ZrPdPtSiGe in C222, #21 (2:2 superlattice) was studied in DFT (r2SCAN), where its density of states within about 0.4 eV of the Fermi level equals 0.502 states/eV per atom.
Within TASK, CsGdSe2 in R-3m is found to have a magnetic moment of 1.75 μB per atom.
Li₂MnBr₂Cl₂ in Cmmm, #65 (1:1 superlattice) was studied in WC, where its formation energy equals -1.40 eV per atom.
Within SevenNet-l3i5+D3(BJ) (machine-learned potential), a sheet of LuOBr (two layers, parallel, Br over Br) is found to have a binding energy of the two layers of 0.188 J/m².
Ta₃Nb₃GaPt in R3, #146 (1:1 superlattice) was studied in MS2, where its density of states within about 0.4 eV of the Fermi level equals 1.127 states/eV per atom.
CuNiO2 in Pmmm (1 + 1 superlattice) was studied in r²SCAN+rVV10, where its density of states within about 0.4 eV of the Fermi level equals 0.464 states/eV per atom.
Within RPA@r²SCAN, Au₂InSn in P6̄m2, #187 (1:1 superlattice) is found to have a formation energy of -0.18 eV per atom.
Within optB88-vdW, Ni2ZrTi in P-1 (4 + 4 superlattice) is found to have a density of states within about 0.4 eV of the Fermi level of 0.833 states/eV per atom.
Within r²SCAN+rVV10, A15 V₃Sn in Pm3̄n, #223 is found to have a volume of 14.9 Å³ per atom. Experiment gives it a volume of 15.35 Å³/atom (diffraction).
Within WC, Sr₃Ca₃Sn₂O in P3m1, #156 (1:1 superlattice) (remark: doubtful: the average over energy may be far from the value at the Fermi level itself, and can even change the other way) is found to have a density of states within about 0.4 eV of the Fermi level of 0.311 states/eV per atom.
ZrTiGaC in Pm, #6 (2:2 superlattice) was studied in DFT (r2SCAN), where its formation energy equals -0.81 eV per atom.
TaN in P6₃/mmc, #194 was studied in DFT (r2SCAN), where its volume equals 10.6 Å³ per atom. Experimentally, TaN (P63/mmc) has a volume of 9.89 Å³/atom (diffraction).
BaAg2 in P6/mmm was studied in PBEsol+D3(BJ), where its formation energy equals -0.17 eV per atom.
ScPtPdZn in I4̄m2, #119 was studied in MACE-MPA-0 (machine-learned potential), where its volume equals 16.1 Å³ per atom.
Ag₂SiTeSe₂ in Cmc2₁, #36 was studied in B3PW91, where its computed band gap equals 1.94 eV.
Na₄SiGeO₆ in Cm, #8 (2:2 superlattice) was studied in r²SCAN+rVV10, where its volume equals 13.1 Å³ per atom.
Within DFT (r2SCAN), Hf₂Zr₂MnFe₃ in P4/mmm, #123 (4:4 superlattice) is found to have a density of states within about 0.4 eV of the Fermi level of 1.007 states/eV per atom, a spin polarisation near the Fermi level of -42.77 % and a largest spin moment on one atom of 2.885 μB.
AcHClI in R3m, #160 was studied in r²SCAN+D3(BJ), where its electron effective mass equals 0.68 electron masses.
Within rMS-RPBEl, Sc₂SbS in R3̄m, #166 is found to have a density of states within about 0.4 eV of the Fermi level of 0.431 states/eV per atom.
Within hybrid DFT (HSE06), CoMoAs₂ in P6₃/mmc, #194 is found to have a density of states within about 0.4 eV of the Fermi level of 0.352 states/eV per atom.
Within DFT (PBEsol), Zr₂V₃W in R3̄m, #166 is found to have a bulk modulus of 171 GPa.
Pb₄Cd₂Se₃S₃ in Pmmm, #47 (1:1 superlattice) was studied in PET-OMAD-S (machine-learned potential), where its volume equals 25.0 Å³ per atom.
Within GFN1-xTB (tight binding), AgCuAuI₂Br₂ in P4̄, #81 (2:2 superlattice) (remark: doubtful: it relaxed to a cell whose proportions differ from the given one's by over 8%) is found to have a volume of 31.7 Å³ per atom.
Within PBEsol+D3(BJ), Ba₂H₂O₂BrCl in P3m1, #156 (1:1 superlattice) is found to have a volume of 21.3 Å³ per atom.
Within mBJ, LiNbFeSn in F4̄3m, #216 is found to have a hole mass (harmonic mean over directions) of 0.928 m_e.
Within DFT (r2SCAN), La2FeRuAl6 in P4/mmm (2 + 2 superlattice) is found to have a density of 4.963 g/cm³, a mean distance to the nearest neighbour of 2.497 Å, a lattice constant a of 4.641 Å, a lattice constant c of 18.53 Å, a mean distance from Ru to its 6 nearest neighbours of 2.340 Å and a mean distance from Fe to its 6 nearest neighbours of 2.299 Å.
MoB in I4₁/amd, #141 was studied in DFT (PBEsol), where its computed band gap equals 0.00 eV. Measurements on MoB (I41/amd) find a band gap of 0 eV (α, metallic, no gap).
Within hybrid DFT (HSE06), Ba₂CuZn₄Ge₃ in P4̄m2, #115 is found to have a formation energy of -0.35 eV per atom.
Within MACE-MPA-0+D3(BJ) (machine-learned potential), Cs₂Tl₂NiPdSe₄ in Pmn2₁, #31 (2:2 superlattice) is found to have a volume of 29.1 Å³ per atom.
Within DFT (r2SCAN), NbGeO₄ in P4̄2₁m, #113 (2:2 superlattice) is found to have a formation energy of -2.27 eV per atom.
Y₃GaC in Pm3̄m, #221 was studied in MVS, where its computed band gap equals 0.00 eV.
Within hybrid DFT (HSE06), Li₂Lu₂Pd₂SiGe in R3m, #160 (1:1 superlattice) is found to have a formation energy of -0.82 eV per atom.